ZnSe (+2% biaxial (111) strain at constant perpendicular cell length) was studied in PBE0, where its computed smallest valence-to-conduction band gap at the same k-point equals 2.425 eV. As measured, unstrained ZnSe (F-43m) has a band gap of 2.82 eV.
NaCl-type CdTe was studied in LDA, where its mean atomic volume equals 25.9 A^3/atom. Experiment gives CdTe (F-43m) a volume of 34.01 Å³/atom (diffraction).
TmVO4 [I41/amd] was studied in r²SCAN (remark: doubtful), where its directional harmonic mean hole mass ⟨1/mh*⟩⁻¹ equals 7.951 m_0.
orthorhombic Fe2MgK3F9 [Cmmm] was studied in PBE+U, where its cell length a equals 5.780 Å, its b equals 5.904 Å and its cell parameter along the c axis equals 12.52 Å.
orthorhombic NbTaZrN3 [Imm2] (+0.5% uniaxial deformation along [100]) was studied in GGA-PBE, where its cell length a equals 3.159 Å, its b equals 4.471 Å, its cell parameter along the c axis equals 9.558 Å, its volumetric mass density equals 10.02 g cm⁻³, its mean nearest-neighbor separation equals 2.213 Å and its shortest Nb nearest-neighbour distance equals 2.236 Å.
Within GGA-PBE, orthorhombic Fe10DySi2 [Immm] is found to have a mean atomic volume of 12.6 A^3/atom.
Within LDA, orthorhombic GeS (+3.6% biaxial (100) strain at constant perpendicular cell length) (remark: without LO-TO splitting) is found to have a highest phonon wavenumber at q = 0 (without LO–TO splitting) of 312 cm-1.
Within r²SCAN, orthorhombic Ti3SrBa2O9 [Cmmm] (-1.2% uniaxial deformation along [100]) is found to have a strain energy Es of 1.853 meV/atom and a uniaxial tensile stress (negative in compression) of -3.697 GPa.
Within PBEsol+D3, Cu6InBi [Pmm2] (remark: doubtful: it includes the strain energy of another functional's geometry) is found to have a ΔEf of 0.11 eV atom⁻¹.
hexagonal Pt2Si3 [P63/mmc] was studied in GGA-PBEsol, where its ΔEf equals -0.59 eV atom⁻¹.
Within LDA, orthorhombic MnW [Cmm2] is found to have an electronic DOS in a window of about ±0.2 eV centered on the Fermi energy of 1.153 states/eV per atom, a spin polarisation near the Fermi level of 36.89 % and a largest atomic spin magnetic moment of 1.347 μ_B.
Within r²SCAN, orthorhombic SnPbNi2O7 [Ima2] is found to have a total magnetic moment per atom of 0.18 Bohr magnetons per atom.
A sheet of W2MoS5Se was studied in HSE06@PBE, where its computed VBM–CBM gap equals 2.29 eV.
monoclinic Zn2Be2STe3 [Cm] ((001) plane strained biaxially by +1%) was studied in GGA-PBEsol, where its mean atomic volume equals 22.9 A^3/atom.
tetragonal SnSi5 [I-4m2] (lattice fixed to that of GeSi5) was studied in GFN1-xTB (tight binding), where its bulk modulus K equals 104 GPa.
4Hb-TaS2 (lattice fixed to that of TaSe2) was studied in GGA-PBEsol, where its electronic DOS in a window of about ±0.4 eV centered on the Fermi energy equals 0.558 states/eV per atom.
orthorhombic AlCd3Ni3As [Pmm2] (under 7.5 GPa) was studied in GGA-PBEsol, where its cell length a equals 3.506 Å, its b equals 8.113 Å, its cell parameter along the c axis equals 4.060 Å, its volumetric mass density equals 8.844 g cm⁻³, its mean nearest-neighbor separation equals 2.545 Å and its shortest Ni nearest-neighbour distance equals 2.487 Å.
Within HSE06@PBE, rhombohedral AlGa2InO6 [R3] ((0001) plane strained biaxially by +0.75%) (remark: doubtful: the k-points may have missed a band edge, or a crossing of bands) is found to have a computed VBM–CBM gap of 3.88 eV.
TiPtSe4 [C2/m] was studied in LDA, where its mean atomic volume equals 20.2 A^3/atom.
LaTiO3 [Pm-3m] (on the lattice of LaCoO3) was studied in GGA-PBEsol, where its electronic DOS in a window of about ±0.2 eV centered on the Fermi energy equals 0.359 states/eV per atom.
Within GGA-PBE, InGaAlP3 [P3m1] (started as P3m1 (form 2)) is found to have a mean atomic volume of 22.6 A^3/atom.
orthorhombic MoWTa2Si8 [Cmm2] was studied in revPBE, where its electronic DOS in a window of about ±0.4 eV centered on the Fermi energy equals 0.240 states/eV per atom.
triclinic SnMg4GeSi2N8 [P1] ([001] axis strained by +2%, remaining dimensions unchanged) was studied in HSE06+D3(BJ), where its computed VBM–CBM gap equals 3.89 eV.
tetragonal Pt2NCl [P-4m2] was studied in MACE-MPA-0 (machine-learned potential), where its G_VRH equals 17.51 GPa, its Young's modulus (Voigt–Reuss–Hill average) equals 49.56 GPa, its c11 equals 96.93 GPa, its c12 equals 76.70 GPa, its c13 equals 111.9 GPa and its c33 equals 232.6 GPa.
GaAl7N8 [Pmm2] (+0.5% uniaxial strain along [001]) was studied in r²SCAN+D4, where its computed smallest valence-to-conduction band gap at the same k-point equals 3.856 eV.
tetragonal ZrHf2Sr3O9 [P4/mmm] was studied in r²SCAN, where its mean atomic volume equals 14.0 A^3/atom.
Within GGA-PBE, trigonal Al2AsP [P3m1] is found to have a volumetric mass density of 2.995 g cm⁻³, a mean nearest-neighbor separation of 2.412 Å, a cell length a of 3.964 Å, a cell parameter along the c axis of 6.512 Å and a mean P-site bond distance (CN = 4) of 2.406 Å.
orthorhombic RuAsP [Pmn21] (-2.25% uniaxial deformation along [001]) was studied in GGA-PBE, where its min. optical phonon freq. at Γ (imag. as negative) equals 129.5 cm-1.
Within GGA-PBE, trigonal MoSiC2 [P3m1] is found to have an electronic DOS in a window of about ±0.2 eV centered on the Fermi energy of 0.452 states/eV per atom.
tetragonal WTiO5 [I4mm] (lattice fixed to that of ZrWO5) was studied in GGA-PBE, where its mean nearest-neighbor separation equals 1.912 Å and its mean Ti-site bond distance (CN = 5) equals 1.992 Å.
Within PET-OMAD-S (machine-learned potential), NiAs-type PtSn [P63/mmc] is found to have a mean atomic volume of 20.0 A^3/atom. In the lab, it shows a volume of 19.81 Å³/atom (diffraction).
wurtzite LiCl (shear strain of +3% between the [0001] and [11-20] directions) was studied in HSE06@PBE, where its computed VBM–CBM gap equals 7.28 eV. As measured, unstrained LiCl (Fm-3m) has a band gap of 9.5 eV (approximate, exciton absorption not clearly separated, optical absorption).